DFT (PBEsol) predicts that delta-dinickel silicide ((001) in-plane biaxial strain of +3%) has a lattice constant a of 5.062 Å, a lattice constant b of 3.811 Å, a lattice constant c of 6.831 Å, a density of 7.331 g/cm³, a mean distance to the nearest neighbour of 2.285 Å and a shortest distance from Si to its first shell of neighbours of 2.256 Å. Experimentally, Ni2Si (Pnma) has a = 4.992, b = 3.741, c = 7.061 Å (on the paper's own axes). Experimentally, unstrained Ni2Si (Pnma) has a density of 7.2 g/cm³ (290 K).

DFT (PBE) gives Sr₂CoWS₆ (Fm-3m, #225) (pressure: 4 GPa) a lattice constant a of 9.259 Å, a density of 5.108 g/cm³, a mean distance to the nearest neighbour of 2.482 Å, a shortest distance from S to its first shell of neighbours of 2.274 Å, a longest distance from S to its first shell of neighbours of 2.356 Å and a change in volume of -4.823 %.

DFT (PBE) gives Pb₂SiN₂Cl₂ (C2/m, #12) (pressure: 2 GPa) a lattice constant a of 11.26 Å, a lattice constant b of 3.770 Å, a lattice constant c of 6.916 Å, a density of 6.197 g/cm³ and a mean distance to the nearest neighbour of 2.170 Å.

r2SCAN meta-GGA predicts that Hf₂TiMoSi₄ (Pmmm, #47) (pressure: 16 GPa) has a lattice constant a of 3.598 Å, a lattice constant b of 4.320 Å, a lattice constant c of 7.394 Å, a density of 8.858 g/cm³, a mean distance to the nearest neighbour of 2.548 Å and a shortest distance from Mo to its first shell of neighbours of 2.526 Å.

DFT (PBEsol) gives a two-dimensional structure of ScFeCl₆ a lattice constant a of 6.192 Å, a mean distance to the nearest neighbour of 2.389 Å, a height between the outermost atoms of 2.777 Å, a shortest distance from Fe to its first shell of neighbours of 2.377 Å and a longest distance from Fe to its first shell of neighbours of 2.377 Å.

PBE+U predicts that LiMnSn₂F₁₁ (C2/m, #12) has a lattice constant a of 8.990 Å, a lattice constant b of 6.705 Å, a lattice constant c of 7.894 Å and a β of the conventional cell of 116.8 °.

DFT (PBE) gives SnGe₃Si₂N₈ (Pm, #6) a lattice constant a of 7.967 Å, a lattice constant b of 3.111 Å, a lattice constant c of 8.075 Å, a density of 4.740 g/cm³, a mean distance to the nearest neighbour of 1.817 Å and a β of the conventional cell of 117.9 °.

DFT-LDA predicts that Pt (Fm-3m) (+1.2% biaxial strain in the (111) plane) has a lattice constant a of 3.915 Å, a density of 21.60 g/cm³, a mean distance to the nearest neighbour of 2.744 Å, a shortest distance from Pt to its first shell of neighbours of 2.744 Å, a longest distance from Pt to its first shell of neighbours of 2.792 Å and a strain normal to the (111) plane of -1.407 %. Measurements on unstrained Pt (fcc, Fm-3m) find a = 3.91 Å (X-ray diffraction) and a density of 21.44 g/cm³ (298 K).

r2SCAN meta-GGA predicts that Ti2SiGe3 (C2) (+1% uniaxial strain along [001]) has a lattice constant a of 4.979 Å, a lattice constant b of 8.516 Å, a lattice constant c of 5.056 Å, a density of 6.122 g/cm³, a mean distance to the nearest neighbour of 2.610 Å and a shortest distance from Ge to its first shell of neighbours of 2.612 Å.

DFT (PBEsol) gives AgLaNCl (R3m, #160) ((0001) in-plane biaxial strain of +3%) a lattice constant a of 3.944 Å, a lattice constant c of 18.05 Å, a density of 6.069 g/cm³, a mean distance to the nearest neighbour of 2.616 Å, a shortest distance from Cl to its first shell of neighbours of 3.015 Å and a longest distance from Cl to its first shell of neighbours of 3.027 Å.

DFT (PBEsol) gives Ni2Zn2SbAs (P4mm) a lattice constant a of 3.572 Å, a lattice constant c of 6.872 Å, a density of 8.427 g/cm³ and a mean distance to the nearest neighbour of 2.536 Å.

r2SCAN meta-GGA gives CdSnSiGeO₇ (P1, #1) (-2.4% uniaxial strain parallel to [010]) a lattice constant a of 4.800 Å, a lattice constant b of 5.355 Å, a lattice constant c of 5.554 Å, a density of 5.399 g/cm³, a mean distance to the nearest neighbour of 1.753 Å and a shortest distance from O to its first shell of neighbours of 1.609 Å.

PBE+D3(BJ) predicts that Bi₂Sb₂S₃Se₃ (R3m, #160) has a lattice constant a of 4.015 Å, a lattice constant c of 55.60 Å, a density of 6.383 g/cm³, a mean distance to the nearest neighbour of 2.786 Å, a shortest distance from Sb to its first shell of neighbours of 2.686 Å and a longest distance from Sb to its first shell of neighbours of 2.975 Å.

DFT (PBE) gives a two-dimensional structure of PTeAsSe₂ (uniaxial strain of +3% in the sheet plane, transverse to the shortest primitive vector) a lattice constant a of 3.772 Å, a lattice constant b of 10.21 Å, a mean distance to the nearest neighbour of 2.504 Å, a height between the outermost atoms of 5.490 Å, a shortest distance from Te to its first shell of neighbours of 2.634 Å and a longest distance from Te to its first shell of neighbours of 2.806 Å.

DFT (PBEsol) predicts that diindium pentatelluride (I4/m, #87) (+1.5% uniaxial strain parallel to [001]) has a lattice constant a of 7.965 Å, a lattice constant c of 7.402 Å, a density of 6.136 g/cm³, a mean distance to the nearest neighbour of 2.861 Å, a shortest distance from In to its first shell of neighbours of 2.835 Å and a longest distance from In to its first shell of neighbours of 2.835 Å.

DFT-LDA gives AlGe₂TaO₆ (Fm-3m, #225) a lattice constant a of 7.601 Å, a density of 6.794 g/cm³ and a mean distance to the nearest neighbour of 2.027 Å.

r2SCAN meta-GGA predicts that a two-dimensional structure of WMo₃S₈ (uniaxial strain εxx = +3%, x ∥ shortest lattice vector) has a lattice constant a of 3.279 Å, a lattice constant b of 10.94 Å, a mean distance to the nearest neighbour of 2.397 Å, a height between the outermost atoms of 3.089 Å, a shortest distance from W to its first shell of neighbours of 2.392 Å and a longest distance from W to its first shell of neighbours of 2.425 Å.

rev-vdW-DF2 predicts that PbSi₂C₂Sn (P3m1, #156) (-2.4% uniaxial strain parallel to [0001]) has a lattice constant a of 3.164 Å, a lattice constant c of 22.61 Å, a density of 6.880 g/cm³, a mean distance to the nearest neighbour of 2.119 Å, a shortest distance from Sn to its first shell of neighbours of 2.252 Å and a longest distance from Sn to its first shell of neighbours of 2.332 Å.

DFT (PBE) predicts that BaSrRu₂O₆ (Amm2, #38) has a lattice constant a of 7.537 Å, a lattice constant b of 3.281 Å, a lattice constant c of 10.47 Å, a density of 6.707 g/cm³, a mean distance to the nearest neighbour of 2.132 Å and a shortest distance from Sr to its first shell of neighbours of 2.553 Å.

r2SCAN meta-GGA gives Sr3AsBi (Pm-3m) (at 4.5 GPa) a lattice constant a of 5.630 Å, a density of 5.087 g/cm³, a mean distance to the nearest neighbour of 3.048 Å, a shortest distance from Sr to its first shell of neighbours of 2.815 Å, a longest distance from Sr to its first shell of neighbours of 2.815 Å and a change in volume of -10.91 %.

DFT (PBE) gives SnCSi₆ (P-42m, #111) (+1.5% uniaxial strain parallel to [001]) a lattice constant a of 5.357 Å, a lattice constant c of 5.335 Å, a density of 3.245 g/cm³, a mean distance to the nearest neighbour of 2.181 Å, a shortest distance from C to its first shell of neighbours of 2.034 Å and a longest distance from C to its first shell of neighbours of 2.034 Å.

DFT (PBEsol) predicts that SnGe4SiN8 (Pm) (-0.8% uniaxial strain along [100]) has a lattice constant a of 7.996 Å, a lattice constant b of 3.110 Å, a lattice constant c of 8.161 Å, a density of 5.152 g/cm³, a mean distance to the nearest neighbour of 1.820 Å and a shortest distance from Ge to its first shell of neighbours of 1.803 Å.

DFT (PBEsol) gives Na₂AlBC₂ (P-6m2, #187) (pressure: 6 GPa) a lattice constant a of 3.124 Å, a lattice constant c of 8.265 Å, a density of 2.563 g/cm³, a mean distance to the nearest neighbour of 2.088 Å, a shortest distance from C to its first shell of neighbours of 1.803 Å and a longest distance from C to its first shell of neighbours of 1.803 Å.

DFT (PBEsol) gives MgCdSSe (Pmm2, #25) a lattice constant a of 4.168 Å, a lattice constant b of 4.168 Å, a lattice constant c of 17.52 Å, a density of 4.054 g/cm³, a mean distance to the nearest neighbour of 2.519 Å and a shortest distance from Mg to its first shell of neighbours of 2.463 Å.

PBE+D3(BJ) predicts that PtNiO₄ (C2/m, #12) has a lattice constant a of 8.895 Å, a lattice constant b of 2.997 Å, a lattice constant c of 5.168 Å, a density of 7.843 g/cm³, a mean distance to the nearest neighbour of 1.927 Å and a β of the conventional cell of 102.4 °.

DFT (PBEsol) predicts that SiGe (P3m1, #156) ((11-20) in-plane biaxial strain of -1.5%) has a lattice constant a of 3.897 Å, a lattice constant c of 18.92 Å, a density of 3.987 g/cm³, a mean distance to the nearest neighbour of 2.361 Å, a shortest distance from Si to its first shell of neighbours of 2.321 Å and a longest distance from Si to its first shell of neighbours of 2.398 Å.

DFT-LDA predicts that CuIn₂GeO₆ (P-6m2, #187) ((11-20) in-plane biaxial strain of +3%) has a lattice constant a of 3.442 Å, a lattice constant c of 11.73 Å, a density of 6.601 g/cm³, a mean distance to the nearest neighbour of 1.943 Å, a shortest distance from In to its first shell of neighbours of 2.097 Å and a longest distance from In to its first shell of neighbours of 2.466 Å.

r2SCAN meta-GGA gives Hf₂ZrVSi₄ (Pmmm, #47) (pressure: 12 GPa) a lattice constant a of 3.686 Å, a lattice constant b of 4.386 Å, a lattice constant c of 7.506 Å, a density of 8.367 g/cm³, a mean distance to the nearest neighbour of 2.612 Å and a mean distance from the V site to its 12 nearest neighbours of 2.769 Å.

DFT (PBEsol) gives BaPbZr₂O₆ (Amm2, #38) ((001) in-plane biaxial strain of +1.5%) a lattice constant a of 8.451 Å, a lattice constant b of 5.976 Å, a lattice constant c of 5.887 Å, a density of 6.958 g/cm³, a mean distance to the nearest neighbour of 2.177 Å and a shortest distance from Zr to its first shell of neighbours of 2.051 Å.

DFT (PBEsol) predicts that Mg5Zn3O8 (R3m) has a lattice constant a of 2.997 Å, a lattice constant c of 58.55 Å, a density of 4.875 g/cm³ and a mean distance to the nearest neighbour of 2.111 Å.

DFT (PBE) predicts that YHf2Ta (Pmm2) has a lattice constant a of 3.166 Å, a lattice constant b of 5.055 Å, a lattice constant c of 5.768 Å, a density of 11.28 g/cm³, a mean distance to the nearest neighbour of 3.066 Å and a shortest distance from Y to its first shell of neighbours of 3.165 Å.

DFT (PBE) predicts that NiFe (Pm-3m, #221) (pressure: 7.5 GPa) has a lattice constant a of 2.820 Å, a density of 8.480 g/cm³ and a mean distance to the nearest neighbour of 2.442 Å. When NiFe (tetrataenite, P4/mmm) at ambient pressure is measured, the density is 8.28 g/cm³.